Simulation summary

Task: estimate the LDA+U result for ZnVF5 [C2/c].
Answer: volume 12.0 Å³ per atom

Task: estimate the DFT (LDA) result for trigonal ordered Al2.5Ga0.5N2As [P31m].
Answer: volume 13.7 Å³ per atom

Q: What does PET-OMAD-S (machine-learned potential) give for α-Ga?
A: The volume is 19.1 Å³ per atom.
Experimentally, it has a volume of 19.59 Å³/atom (diffraction).

Q: What does DFT-PBEsol give for BC2N [P2221]?
A: The volume is 5.8 Å³ per atom.

Q: What does DFT-PBE give for CrB-type CaSi [Cmcm]?
A: The volume is 23.7 Å³ per atom.
In the lab, it shows a volume of 24.22 Å³/atom (diffraction).

Task: estimate the rev-vdW-DF2 result for 1T-PtSe2.
Answer: volume 20.6 Å³ per atom
Experimentally, it has a volume of 20.18 Å³/atom (diffraction).

Task: estimate the PET-OMat-S (machine-learned potential) result for rhombohedral ordered Ga0.6Al0.4Sb [R3m].
Answer: volume 30.1 Å³ per atom

Q: What does PET-OMat-S (machine-learned potential) give for γ′-Co4N?
A: The volume is 10.3 Å³ per atom.

Task: estimate the DFT-PBEsol result for pyrite-type IrS2.
Answer: volume 15.2 Å³ per atom
As measured, IrS2 (Pnma) has a volume of 16.54 Å³/atom (diffraction).

Task: estimate the DFT-PBE result for monoclinic Bi2Pb2Sr2AsCl3 [Cm].
Answer: volume 32.7 Å³ per atom

Q: What does SevenNet-l3i5 (machine-learned potential) give for In3GaTe3Se [Immm]?
A: The volume is 28.9 Å³ per atom.

Task: estimate the CHGNet 0.3.0 (machine-learned potential) result for tetragonal NbMoO4 [P-421m] (remark: doubtful: it relaxed to a cell whose proportions differ from the given one's by over 8%).
Answer: volume 12.5 Å³ per atom

Q: What does DFT-PBEsol give for Cs4Cd3PbBr12 [Im-3m]?
A: The volume is 34.7 Å³ per atom.

Q: What does PET-OMAD-S (machine-learned potential) give for hcp Zn [P63/mmc]?
A: The volume is 14.2 Å³ per atom.
When Zn (P63/mmc) is measured, the volume is 15.21 Å³/atom (diffraction).

Task: estimate the vdW-DF-cx result for trigonal Pt4O4SeS3 [P3m1].
Answer: volume 14.1 Å³ per atom

Task: estimate the DFT-PBE result for orthorhombic ordered Zn0.75Cd0.25S0.25Se0.25Te0.5 [Pmm2].
Answer: volume 27.1 Å³ per atom

Task: estimate the revTPSS result for cubic ordered KTa0.5Nb0.5O3 [Fm-3m].
Answer: volume 12.9 Å³ per atom

Q: What does DFT (LDA) give for tetragonal ordered Ba0.5Sr0.5F2 [P4/mmm]?
A: The volume is 16.8 Å³ per atom.

Task: estimate the DFT-PBEsol result for trigonal AlGaInP3 [P3m1].
Answer: volume 21.9 Å³ per atom

Task: estimate the DFT-r2SCAN result for rhombohedral ZrLa4Si2O12 [R-3].
Answer: volume 11.8 Å³ per atom

Q: What does CHGNet 0.3.0 (machine-learned potential) give for LiMnAsO4 [Pnma] (remark: not the ground state)?
A: The volume is 12.1 Å³ per atom.

Task: estimate the DFT-PBEsol result for cubic Ni [Fm-3m].
Answer: volume 10.4 Å³ per atom
Experimentally, it has a volume of 10.94 Å³/atom (diffraction).

Task: estimate the DFT-PBEsol result for L21 AlCo2Cr.
Answer: volume 11.3 Å³ per atom

Task: estimate the PET-OMat-S (machine-learned potential) result for orthorhombic Al3AsPSb [C2221].
Answer: volume 24.6 Å³ per atom